First-principles data

At the PET-OMat-S (machine-learned potential) level, Cd3Ni3Se4 (Pm, no. 6) shows a ΔHf of -0.21 eV atom⁻¹.
According to DFT-PBE, Al3Cu3Ir2 (P-6m2, no. 187) has a computed band gap Eg of 0.00 eV.
According to rev-vdW-DF2, ordered W0.5Mo0.5Te2 (P-6m2, no. 187) (-2.25% biaxial strain in the (0001) plane) has a relative change in the (0001) interplanar spacing of 1.163 %.
At the rev-vdW-DF2 level, BN (Fmm2, no. 42) shows a cell volume per atom of 8.9 Å³/atom. When BN (F-43m) is measured, the volume is 5.91 Å³/atom (diffraction).